Calculated properties

Within AM05, hexagonal close-packed Li (uniaxial [11-20] strain of +2%, laterally clamped) is found to have an electronic density of states near the Fermi level (within about 0.2 eV) of 0.496 states/eV per atom and a mean carrier speed at the Fermi energy of 7.615 10⁵ m/s.

WTi$_2$VSi$_4$ (tungsten titanium vanadium silicide) (space group #25) was studied in PBEsol, where its electronic density of states near the Fermi level (within about 0.2 eV) equals 0.511 states/eV per atom.

Within SCAN, NaCl-type YSe is found to have an electronic density of states near the Fermi level (within about 0.2 eV) of 0.483 states/eV per atom and a mean carrier speed at the Fermi energy of 8.775 10⁵ m/s.

the Sc-Nb-Ni compound ScNbNi$_2$ (space group #6) (under uniaxial strain of +2.4% in the [100] direction) was studied in PBE, where its electronic density of states near the Fermi level (within about 0.2 eV) equals 0.797 states/eV per atom and its mean carrier speed at the Fermi energy equals 1.983 10⁵ m/s.

Within PBEsol, YNi2Si2 (space group I4/mmm) is found to have an electronic density of states near the Fermi level (within about 0.2 eV) of 0.606 states/eV per atom, a ħω_p (directional average) of 5.029 eV, an intraband plasma energy for polarisation parallel to the basal plane of 4.508 eV, an intraband plasma frequency ω$_p$ (E ∥ c) of 5.935 eV, a ρ$_{0λ}$ averaged over transport directions of 9.754 10⁻¹⁶ Ω m² and a (ρλ)_ab of 11.41 10⁻¹⁶ Ω m².

Within PBE, NbZrO$_4$ (niobium zirconium oxide) (space group #115) (-2.4% isotropic strain within the (001) plane) is found to have an electronic density of states near the Fermi level (within about 0.2 eV) of 0.664 states/eV per atom, a strain energy per atom of 22.43 meV per atom and an average in-plane stress (tensile positive) of -13.71 GPa.

Within rVV10, TaZrTe4 (space group P2/m) is found to have an electronic density of states near the Fermi level (within about 0.2 eV) of 0.568 states/eV per atom.

ordered Si$_{0.5}$Ge$_{0.25}$Sn$_{0.25}$ (space group #156) (+0.8% isotropic strain within the (11-20) plane) was studied in r2SCAN, where its electronic density of states near the Fermi level (within about 0.2 eV) equals 0.176 states/eV per atom, its strain energy per atom equals 1.095 meV per atom and its average in-plane stress (tensile positive) equals 1.027 GPa.

MnNbP$_2$ (manganese niobium phosphide) (space group #164) (at 3 GPa) was studied in AM05, where its electronic density of states near the Fermi level (within about 0.2 eV) equals 0.559 states/eV per atom, its mean carrier speed at the Fermi energy equals 3.284 10⁵ m/s, its degree of spin polarisation around E$_F$ equals -2.56 % and its maximum local spin moment equals 1.639 μB.

the Cu-Co compound Cu$_5$Co$_3$ (space group #187) (at 4 GPa) was studied in PBE, where its electronic density of states near the Fermi level (within about 0.2 eV) equals 1.128 states/eV per atom, its degree of spin polarisation around E$_F$ equals -72.50 % and its maximum local spin moment equals 1.626 μB.

Within PBE, bcc Fe (space group #229) is found to have an electronic density of states near the Fermi level (within about 0.2 eV) of 0.928 states/eV per atom, a mean carrier speed at the Fermi energy of 4.220 10⁵ m/s, a degree of spin polarisation around E$_F$ of 45.40 % and a maximum local spin moment of 2.137 μB. As measured, it has an ordered moment of 2.2 μB (bcc, for Fe, 0 K, neutron diffraction).

Within PBEsol, Rb$_2$AuSbI$_6$ (space group #123) (remark: doubtful) is found to have an electronic density of states near the Fermi level (within about 0.2 eV) of 0.201 states/eV per atom.

GeSi2C2Sn (space group Cm) (+1.5% uniaxial strain along [010]) was studied in SCAN, where its electronic density of states near the Fermi level (within about 0.2 eV) equals 0.028 states/eV per atom.

Within PBEsol, TiMoSi$_2$ (titanium molybdenum silicide) (space group #11) (under uniaxial strain of -2.4% in the [001] direction) is found to have an electronic density of states near the Fermi level (within about 0.2 eV) of 0.461 states/eV per atom, a strain energy per atom of 5.072 meV per atom and a uniaxial stress (+ tensile, − compressive) of -4.901 GPa.

Within PBE, PtAuCd$_2$Ge$_2$ (platinum gold cadmium germanide) (space group #166) is found to have an electronic density of states near the Fermi level (within about 0.2 eV) of 0.335 states/eV per atom.

Within rev-vdW-DF2, CoNiSi$_4$ (cobalt nickel silicide) (space group #166) (under uniaxial strain of +3% in the [0001] direction) is found to have an electronic density of states near the Fermi level (within about 0.2 eV) of 0.200 states/eV per atom, a strain energy per atom of 7.643 meV per atom and a uniaxial stress (+ tensile, − compressive) of 6.164 GPa.

Within PBEsol, HfCrN$_2$ (hafnium chromium nitride) (space group #187) (with the lattice vectors of HfTiN$_2$) is found to have an electronic density of states near the Fermi level (within about 0.2 eV) of 0.513 states/eV per atom, a degree of spin polarisation around E$_F$ of 32.73 % and a maximum local spin moment of 1.663 μB.

rock-salt VC (space group Fm-3m) was studied in PBE, where its electronic density of states near the Fermi level (within about 0.2 eV) equals 0.565 states/eV per atom and its mean carrier speed at the Fermi energy equals 4.670 10⁵ m/s.

Within TPSS, Ni$_3$AlC (nickel aluminum carbide) (space group #221) (remark: doubtful: the average over energy may be far from the value at the Fermi level itself, and can even change the other way) is found to have an electronic density of states near the Fermi level (within about 0.2 eV) of 0.404 states/eV per atom.

Within LDA, ScB$_2$N$_3$ (space group #42) (with the lattice vectors of AlB$_2$N$_3$) is found to have an electronic density of states near the Fermi level (within about 0.2 eV) of 0.190 states/eV per atom.

Within LDA, the Fe-Ag-Co compound Fe$_2$AgCo (space group #65) (with the lattice vectors of Fe$_2$RhCo) is found to have an electronic density of states near the Fermi level (within about 0.2 eV) of 0.763 states/eV per atom, a degree of spin polarisation around E$_F$ of -49.52 % and a maximum local spin moment of 2.547 μB.

FeO (iron oxide) (space group #131) was studied in r2SCAN (remark: not the ground state), where its electronic density of states near the Fermi level (within about 0.2 eV) equals 0.723 states/eV per atom, its mean carrier speed at the Fermi energy equals 2.222 10⁵ m/s, its degree of spin polarisation around E$_F$ equals -41.10 % and its maximum local spin moment equals 2.201 μB. In experiments on FeO (Fm-3m), the ordered moment is 4.03 μB (for Fe, for the composition Fe₀.₉₉O, at 8 K, by neutron diffraction, on a powder).

the Mn-Fe-Ni compound MnFe$_2$Ni$_2$ (space group #123) (under uniaxial strain of -1.5% in the [001] direction) was studied in PBE (remark: doubtful), where its electronic density of states near the Fermi level (within about 0.2 eV) equals 1.037 states/eV per atom, its degree of spin polarisation around E$_F$ equals 10.83 %, its maximum local spin moment equals 2.625 μB, its strain energy per atom equals 1.504 meV per atom and its uniaxial stress (+ tensile, − compressive) equals -2.745 GPa.

Within r2SCAN+rVV10, CdHgSbCl (space group #156) (at 0.5 GPa) is found to have an electronic density of states near the Fermi level (within about 0.2 eV) of 0.206 states/eV per atom.

Within RPBE, ordered Ta$_{0.5}$Nb$_{0.5}$N (space group #44) (remark: doubtful) is found to have an electronic density of states near the Fermi level (within about 0.2 eV) of 0.056 states/eV per atom.

Within PBEsol, auricupride (AuCu$_3$) is found to have an electronic density of states near the Fermi level (within about 0.2 eV) of 0.256 states/eV per atom, a mean carrier speed at the Fermi energy of 8.678 10⁵ m/s, a Hill shear modulus of 55.92 GPa, a Young's modulus E in the Hill approximation of 151.2 GPa, an elastic modulus C$_{11}$ of 213.5 GPa and an elastic modulus C$_{12}$ of 147.9 GPa. As measured, AuCu3 (Pm-3m) has a C11 of 190.7 GPa (fcc, single crystal, ordered) and a C12 of 135 GPa (L1_2, single crystal, 298 K). As measured, AuCu3 (fcc, Fm-3m) has a Young's modulus of 114.74 GPa (polycrystal).

Within r2SCAN, the Pd-Au compound PdAu (space group #166) (under uniaxial strain of -1.2% in the [1-100] direction) (remark: doubtful: the average over energy may be far from the value at the Fermi level itself, and can even change the other way) is found to have an electronic density of states near the Fermi level (within about 0.2 eV) of 0.590 states/eV per atom.

fluorite-type PtAl2 (space group Fm-3m) was studied in LDA, where its electronic density of states near the Fermi level (within about 0.2 eV) equals 0.388 states/eV per atom, its mean carrier speed at the Fermi energy equals 9.995 10⁵ m/s, its Hill shear modulus equals 38.81 GPa, its Young's modulus E in the Hill approximation equals 106.2 GPa, its elastic modulus C$_{11}$ equals 178.7 GPa and its elastic modulus C$_{12}$ equals 111.3 GPa.

Mn2RuCoGe2 (space group P-6m2) was studied in LDA, where its electronic density of states near the Fermi level (within about 0.2 eV) equals 0.742 states/eV per atom, its degree of spin polarisation around E$_F$ equals 1.14 % and its maximum local spin moment equals 2.314 μB.

PbSi$_3$C$_2$Ge$_2$ (space group #8) was studied in MS2, where its electronic density of states near the Fermi level (within about 0.2 eV) equals 0.248 states/eV per atom.

BP (space group P-6m2) was studied in GFN1-xTB (tight binding), where its electronic density of states near the Fermi level (within about 0.2 eV) equals 0.417 states/eV per atom, its mean carrier speed at the Fermi energy equals 10.28 10⁵ m/s and its relative energy vs. the sphalerite-type polymorph equals 1160 meV per atom.

TiCoSi (space group P-62m) (-3% biaxial strain in the (0001) plane) was studied in PBE, where its electronic density of states near the Fermi level (within about 0.2 eV) equals 0.592 states/eV per atom.